Calculated properties

According to PBE+D3, monoclinic B₂BaCuO₅ [No. 5] has a static dielectric constant of 9.1. In the lab, it shows a static permittivity of 7.3 (ceramic, microwave frequency). At the r2SCAN+D3 level, wurtzite CdSe [P63mc] shows a static dielectric constant of 9.6. Experimentally, it has a static permittivity of 9.7. At the HSEsol level, sanbornite (barium disilicate) shows a static dielectric constant of 7.8. When BaSi2O5 (Pnma) is measured, the static permittivity is 6.7 (polycrystal, 92% dense, Hakki-Coleman resonator). At the BLYP level, MgAl2O4 spinel [Fd-3m] shows a static dielectric constant of 8.9. Experiment gives it a static permittivity of 8.5 (spinel). At the DFT-PBEsol level, tetragonal scheelite bismuth vanadium tetraoxide shows a static dielectric constant of 52.9. In the lab, BiVO4 (C2/c) shows a static permittivity of 68 (ceramic, microwave frequency). According to r2SCAN+D4, with HSE06's ε∞, NiTa2O6 [P42/mnm] has a static dielectric constant of 29.0. When it is measured, the static permittivity is 25 (ceramic, microwave frequency). According to PBE+U, orthorhombic cobalt gallate [No. 74] has a static dielectric constant of 12.0. Experiment gives CoGa2O4 (spinel, Fd-3m) a static permittivity of 9.2 (single crystal, 0.2-9.2 GHz). According to RPBE, γ-copper monochloride has a static dielectric constant of 12.2. Measurements on it find a static permittivity of 7.9 (γ). At the DFT (r2SCAN) level, scheelite-type barium tungsten oxide shows a static dielectric constant of 8.7. In experiments on BaWO4 (I41/a), the static permittivity is 8.4 (powder, microwave permittivity measurement). According to PBE+U, Li2MoO4 [R-3] has a static dielectric constant of 5.6. When it is measured, the static permittivity is 5.61 (ceramic, microwave, cold sintered, 95.7% dense). At the PBE+D3 level, monoclinic samarium orthoniobate [No. 15] shows a static dielectric constant of 21.6. Experiment gives it a static permittivity of 17.3 (polycrystal, 95.6% dense, Hakki-Coleman microwave resonator). According to revPBE+D3, monoclinic BaGa₂Ge₂O₈ [No. 14] has a static dielectric constant of 7.8. Measurements on it find a static permittivity of 7 (P21/a, ceramic, at ~13 GHz, 98% dense). According to BLYP, rock-salt rubidium fluoride has a static dielectric constant of 7.5. Measurements on it find a static permittivity of 5.99 (4.2 K). According to r2SCAN, with HSE06's ε∞, perovskite RbMnF3 [Pm-3m] has a static dielectric constant of 8.0. Experiment gives it a static permittivity of 7.1 (single crystal, infrared reflectivity at room temperature). According to r2SCAN0, orthorhombic bismuth zinc oxyborate [No. 32] has a static dielectric constant of 19.2. When it is measured, the static permittivity is 36.8 (orthorhombic, single crystal, 298 K, component eps11, constant stress). According to DFT (LDA), orthorhombic LiMgO₄V [No. 63] has a static dielectric constant of 8.9. As measured, it has a static permittivity of 9.1 (microwave dielectric measurement). According to r2SCAN+D4, wurtzite cadmium monosulfide has a static dielectric constant of 8.8. In the lab, CdS (P63mc) shows a static permittivity of 9.02 (300 K, for shear acoustic mode). At the r2SCANh level, CaSi2B2O8 [Pnma] shows a static dielectric constant of 6.9. In the lab, CaSi2B2O8 (Pnma) shows a static permittivity of 6.74 (by parallel-plate capacitance, on a single crystal). According to r2SCAN+rVV10, double perovskite AlCa₂O₆Ta has a static dielectric constant of 20.4. Experimentally, Ca(Al0.5Ta0.5)O3 (alloy, perovskite, P21/c) has a static permittivity of 20 (ceramic, microwave frequency). According to RPBE, tetragonal calcium wolframate [No. 88] has a static dielectric constant of 12.8. Experimentally, it has a static permittivity of 10.7 (powder, microwave permittivity measurement). According to PBE0, orthorhombic barium magnesium tetrafluoride [No. 36] has a static dielectric constant of 11.8. In the lab, BaMgF4 (Cmc21) shows a static permittivity of 10 (film). At the r2SCAN0 level, YVO4 [I41/amd] shows a static dielectric constant of 10.6. In experiments on YVO4 (I41/amd), the static permittivity is 9.9 (polycrystal, microwave dielectric measurement). According to revPBE+D3, Ca2InNbO6 [P21/c] has a static dielectric constant of 29.1. In experiments on Ca(In0.5Nb0.5)O3 (alloy, perovskite), the static permittivity is 30 (ceramic, microwave frequency). At the BLYP level, orthorhombic BiMg₂O₆V [No. 62] shows a static dielectric constant of 12.5.